{"compound": "Mn3Al2Si", "space_group": "Cmmm, No. 65", "method": "HSEsol", "magnetic moment [μB per atom]": 1.50}
{"compound": "Ti3VRh4", "space_group": "I4/mmm", "method": "r2SCAN", "magnetic moment [μB per atom]": 0.33}
{"compound": "HNiOCl", "space_group": "Cm", "system": "spins up-up-down", "method": "HSE06", "magnetic moment [μB per atom]": 0.17}
{"compound": "Fe7Co3", "space_group": "P3m1, No. 156", "method": "PBEsol", "remark": "doubtful: it relaxed to a cell whose proportions differ from the given one's by over 8%", "magnetic moment [μB per atom]": 0.48, "experiment": "Fe0.7Co0.3 (alloy, bcc, Im-3m): saturation moment per atom 2.45 μB"}
{"compound": "Fe4Pt5Ni", "space_group": "P4/mmm, No. 123", "system": "pressure: 6 GPa", "method": "PBEsol", "magnetic moment [μB per atom]": 1.33}
{"compound": "BaCu3O4", "space_group": "Cmmm, No. 65", "system": "+1.5% uniaxial deformation along [001]", "method": "HSE06", "remark": "doubtful", "magnetic moment [μB per atom]": 0.12}
{"compound": "NpCuSbO", "space_group": "P4/nmm, No. 129", "system": "+3.6% [110]/[001] shear strain", "method": "r2SCAN", "magnetic moment [μB per atom]": 0.83}
{"compound": "FeCoIn", "space_group": "P63/mmc, No. 194", "method": "r2SCAN", "magnetic moment [μB per atom]": 1.39}
{"compound": "Co5Cu2Al7", "space_group": "Cmmm, No. 65", "method": "PBEsol", "magnetic moment [μB per atom]": 0.04}
{"compound": "Mo2Ag3Co3", "space_group": "Amm2, No. 38", "system": "under uniaxial strain of +3% in the [010] direction, other dimensions fixed", "method": "PBEsol", "magnetic moment [μB per atom]": 0.04}
{"compound": "Nb2MnFeIr2Al2", "space_group": "P-4m2, No. 115", "method": "HSE06", "magnetic moment [μB per atom]": 0.13}
{"compound": "FeIr4Al3", "space_group": "P4/mmm, No. 123", "method": "r2SCAN+rVV10", "magnetic moment [μB per atom]": 0.57}
{"compound": "CrFCl2", "space_group": "Immm", "system": "+1% biaxial strain in the (001) plane", "method": "SCAN", "magnetic moment [μB per atom]": 0.75}
{"compound": "TiV2CrN4", "space_group": "Imma, No. 74", "system": "Imma ordered phase, 62% dissimilar pairs", "method": "r2SCAN", "remark": "doubtful: the run may have ended in a false, metastable or unconverged electronic or spin state", "magnetic moment [μB per atom]": 0.61}
{"compound": "Sc2MnFeIr2Al2", "space_group": "P-4m2, No. 115", "method": "PBEsol", "magnetic moment [μB per atom]": 0.37}
{"compound": "CoNi", "space_group": "P4/nmm, No. 129", "method": "LDA", "magnetic moment [μB per atom]": 1.09, "experiment": "CoNi (alloy, Fm-3m): saturation moment per atom 1.235 μB (magnetic induction)"}
{"compound": "cobalt (Co)", "space_group": "P4132, No. 213", "system": "(001) biaxial strain, ε = -3.6%", "method": "HISS", "remark": "doubtful: the cells may be in different spin or electronic states, so their differences needn't come from the stated change", "magnetic moment [μB per atom]": 1.82, "experiment": "unstrained Co (P63/mmc): saturation moment per atom 1.72 μB (single crystal, Magnetization curves down to 2.4 K)"}
{"compound": "MnPtGe", "space_group": "P63/mmc, No. 194", "method": "v2-sregTM", "magnetic moment [μB per atom]": 1.17, "experiment": "MnPtGe (P-62c): saturation moment per atom 1.1 μB (powder, 1.8 K, SQUID magnetometry)"}
{"compound": "Ti2CrMo", "space_group": "P4/mmm, No. 123", "system": "using the V2CrMo cell parameters", "method": "rMS-RPBEl", "magnetic moment [μB per atom]": 0.53}
{"compound": "CmS2", "space_group": "P21/m, No. 11", "system": "under uniaxial strain of +1.6% in the [001] direction, other dimensions fixed", "method": "HSE06", "magnetic moment [μB per atom]": 0.00}
{"compound": "Fe4CoGa5", "space_group": "P4/mmm, No. 123", "method": "rSCAN", "magnetic moment [μB per atom]": 0.83}
{"compound": "UNi2Ge2", "space_group": "I4/mmm", "method": "HSE06", "magnetic moment [μB per atom]": 0.00}
{"compound": "U2PdC2", "space_group": "I4/mmm, No. 139", "method": "LDA", "magnetic moment [μB per atom]": 0.45}
{"compound": "MnCdNi2", "space_group": "I4/mmm, No. 139", "method": "HSE06", "magnetic moment [μB per atom]": 0.00}